DFT results

PBEsol run on orthorhombic PdIrO4 (Cmmm) finished: E_f = -0.67 eV per atom
r2SCAN run on chalcopyrite MgSiAs2 (I-42d), -3% biaxial strain parallel to (110) finished: lattice constant a = 5.906 angstrom, unit-cell edge length c = 10.38 angstrom, calculated density = 3.717 g/cc, mean nearest-neighbour (NN) spacing = 2.391 angstrom, minimum first-shell distance around As = 2.329 angstrom, longest center-to-vertex distance in the As coordination polyhedron = 2.610 angstrom; vs observed: unstrained MgSiAs2 (I-42d): a = 5.908, c = 10.6 Å
LDA run on Sr2Au (Fm-3m) finished: K0 = 31 GPa
HSE06 run on B2 CoAl (Pm-3m), +2.4% shear strain between [110] and [001] finished: computed bandgap energy = 0.00 eV; vs observed: unstrained CoAl (Pm-3m): band gap 0 eV (metallic, no gap)
PET-OMAD-S (machine-learned potential) run on triclinic Al2Sr2Si2P5N (P1) finished: K0 = 77 GPa
LDA run on rhombohedral ordered MgS0.2Se0.2Te0.6 (R3m), uniaxial strain ∥ [0001]: +1.6% finished: atomic volume = 29.5 Å^3/atom
r2SCAN run on tetragonal FeK2GeTe4 (I-42m), uniaxial strain ∥ [001]: -0.5% finished: ⟨ε⊥⟩ = 0.092 %
SevenNet-l3i5 (machine-learned potential) run on trigonal ordered Hf0.75Ti0.25P (P3m1) (remark: without LO-TO splitting) finished: ω_max(Γ) = 374 1/cm
PET-MAD-S 1.6 (machine-learned potential) run on rhombohedral SnTe finished: highest phonon frequency at q = 0 for the cell used in the calculation = 58.63 1/cm
HSE06 run on monoclinic ordered Mg0.25Zn0.75O (Pm) finished: E_f = -1.84 eV per atom
r2SCAN+D3(BJ)-ATM run on tetragonal TaZr (P4/nmm) finished: computed bandgap energy = 0.00 eV
PBEsol run on ZrAuAl (P63/mmc), +3% uniaxial strain along [11-20] finished: electronic density of states near the Fermi level (within about 0.2 eV) = 0.799 states/eV per atom, elastic strain energy = 8.496 meV atom⁻¹, uniaxial stress σ (positive in tension) = 5.269 GPa
r2SCAN run on FrGaO2 (I-42d) finished: E_f = -1.92 eV per atom
HSE06 run on YLuNb2O8 (C2) finished: E_f = -3.28 eV per atom
PBEsol run on trigonal ordered ScZr0.5Ti0.5In (P-3m1) finished: atomic volume = 21.0 Å^3/atom
HSE06 run on monoclinic NiLa (C2/m) finished: computed bandgap energy = 0.00 eV; vs observed: NiLa (Cmcm): band gap 0 eV (a metal, no gap)
HSE06 run on monoclinic AuKRbAs (P2_1/m) finished: minimum optical phonon frequency ω_min at the Γ point (imaginary modes negative) = 41.90 1/cm
PET-OMat-S (machine-learned potential) run on orthorhombic Pd2Nb (Immm) finished: minimum optical phonon frequency ω_min at the Γ point (imaginary modes negative) = 127.0 1/cm
r2SCAN run on β1-Cu3Al (Fm-3m) finished: K0 = 150 GPa
PBEsol run on MgMoRuIr (F-43m) finished: minimum optical phonon frequency ω_min at the Γ point (imaginary modes negative) = 138.2 1/cm
PBEsol run on tetragonal Al2InN3 (I-4m2), uniaxial strain ∥ [110]: +3% finished: elastic strain energy = 5.154 meV atom⁻¹, uniaxial stress σ (positive in tension) = 4.883 GPa
r2SCAN run on tetragonal SnLi2MgSe4 (I-4) finished: reciprocal of the direction-averaged inverse hole effective mass = 0.601 mₑ, highest phonon frequency at q = 0 for the cell used in the calculation = 340.3 1/cm
PBEsol run on KF2 (R-3m) (remark: doubtful) finished: polarization-averaged long-wavelength refractive index = 1.600
PBEsol run on NiSn2 (Pnnm) finished: minimum optical phonon frequency ω_min at the Γ point (imaginary modes negative) = 59.98 1/cm
PBEsol run on HfMo (Cmm2) finished: electronic density of states near the Fermi level (within about 0.2 eV) = 1.069 states/eV per atom, isotropically averaged Drude plasma energy = 5.101 eV, bulk resistivity × MFP, directional mean = 8.301 10⁻¹⁶ Ω m²
PBEsol run on monoclinic TaYBa2O6 (C2/m) (remark: doubtful) finished: reciprocal of the direction-averaged inverse hole effective mass = 6.037 mₑ
HSE06+BSE run on Li2O (P42/mnm), +1.5% uniaxial strain along [100], other dimensions held finished: binding energy of the lowest Q = 0 exciton = 0.729 eV, E_opt (first bright exciton) = 4.365 eV, index of refraction at 589 nm (excitons included) = 1.895; vs observed: unstrained Li2O (cubic, Fm-3m): refractive index 1.644 (at 589 nm, 298 K)
WC run on tetragonal NbTiY2Ge2 (P-4m2) finished: total magnetic moment per atom = 0.00 Bohr magnetons per atom
SevenNet-0 (machine-learned potential) run on cubic InCu4Au (F-43m) finished: G_VRH = 22.83 GPa, VRH Young's modulus = 64.47 GPa, elastic modulus C11 = 145.3 GPa, elastic modulus C12 = 109.8 GPa, elastic modulus C44 = 27.02 GPa, Poisson's ratio (Voigt–Reuss–Hill average) = 0.412
r2SCAN run on hexagonal ordered V2In0.5Al0.5C (P-6m2) finished: electronic density of states near the Fermi level (within about 0.2 eV) = 0.599 states/eV per atom
PBEsol run on tetragonal PdCoZr4 (I422) finished: electronic density of states near the Fermi level (within about 0.4 eV) = 1.244 states/eV per atom, highest phonon frequency at q = 0 for the cell used in the calculation = 219.9 1/cm
B1WC run on orthorhombic ordered Sc0.25Ga0.25Al0.5N (Cmmm), [100] axis strained by +1.5%, remaining dimensions unchanged finished: computed bandgap energy = 3.31 eV